Within r2SCAN, AuGeN (P2₁/m) is found to have an average volume per atom of 15.1 Å3/atom. Within r2SCAN, AlMo₃O₆ (P1̄) is found to have an average volume per atom of 10.5 Å3/atom. Within r2SCAN+rVV10, BInS₃ (P1̄) is found to have an average volume per atom of 19.5 Å3/atom. Within r2SCAN, BaFeSn (P4/nmm) is found to have an average volume per atom of 29.6 Å3/atom. Within r2SCAN+rVV10, O₅Pb₃Zr (P1̄) is found to have an average volume per atom of 17.5 Å3/atom. O₅SiSn₂Zn (P2₁) was studied in r2SCAN+rVV10, where its average volume per atom equals 15.0 Å3/atom. Bi₂Sb₂Se₅Te (P2₁/m) was studied in r2SCAN+rVV10, where its average volume per atom equals 29.1 Å3/atom. O₁₂Ru₂Sr₄Te (C2/m) was studied in r2SCAN, where its average volume per atom equals 12.9 Å3/atom. Al₂MgO₆Ti (Pna2₁) was studied in r2SCAN, where its average volume per atom equals 9.8 Å3/atom. BMn₃ (Pnma) was studied in r2SCAN, where its average volume per atom equals 10.8 Å3/atom. Within HSE06+D3, ordered GeSe₀.₈S₀.₂ (Cmcm) is found to have an average volume per atom of 24.8 Å3/atom. Au₂IrSe₆W (P6₃/mcm) was studied in r2SCAN+rVV10, where its average volume per atom equals 23.0 Å3/atom. Within r2SCAN+rVV10, Sb₂Se₃ (P1̄) (non-spin-polarized) is found to have an average volume per atom of 31.4 Å3/atom. In the lab, Sb2Se3 (Pnma) shows a volume of 26.92 Å³/atom (diffraction). Within r2SCAN, Y2Cr3Ge (C2) is found to have an average volume per atom of 20.0 Å3/atom. Al₂B (R3̄m) was studied in r2SCAN, where its average volume per atom equals 12.6 Å3/atom. Nb3V2Ge (C2/c) was studied in r2SCAN, where its average volume per atom equals 15.9 Å3/atom. MnO₂Zn (P3m1) was studied in r2SCAN+U, where its average volume per atom equals 12.6 Å3/atom. C₂MoRe₃ (P6̄m2) was studied in r2SCAN, where its average volume per atom equals 11.7 Å3/atom. ReSi2O6 (P-31m) was studied in r2SCAN, where its average volume per atom equals 8.9 Å3/atom. Within r2SCAN, ordered Sc₀.₂In₀.₈N (P3m1) is found to have an average volume per atom of 14.8 Å3/atom. YCu3O3 (Pnna) was studied in HSE06, where its average volume per atom equals 13.7 Å3/atom. Within r2SCAN, B₃Nb₅ (Cmcm) is found to have an average volume per atom of 13.1 Å3/atom. Cu₂O₄Sr₃ (P4/mmm) was studied in r2SCAN, where its average volume per atom equals 16.3 Å3/atom. B₆Ta (P3̄m1) was studied in r2SCAN, where its average volume per atom equals 8.7 Å3/atom. CoO₅Sr₂Y (Pbcm) was studied in r2SCAN+U, where its average volume per atom equals 13.9 Å3/atom. Within r2SCAN, BaMgO₂ (C2/c) (non-spin-polarized) is found to have an average volume per atom of 16.6 Å3/atom. HfMoO₅ (P1̄) was studied in r2SCAN+rVV10, where its average volume per atom equals 12.0 Å3/atom. Within r2SCAN+U+rVV10, MnFeO2(OH) (Pna21) is found to have an average volume per atom of 9.9 Å3/atom. Within r2SCAN, FeHfRh₂ (Fm3̄m) is found to have an average volume per atom of 15.2 Å3/atom. NTh (P6₃/mmc) was studied in r2SCAN, where its average volume per atom equals 17.4 Å3/atom. Experiment gives NTh (Fm-3m) a volume of 17.01 Å³/atom (diffraction). InZrSbO6 (P21) was studied in r2SCAN+rVV10, where its average volume per atom equals 11.9 Å3/atom. Within r2SCAN, rhombohedral BiAlO3 (R3c) is found to have an average volume per atom of 11.1 Å3/atom.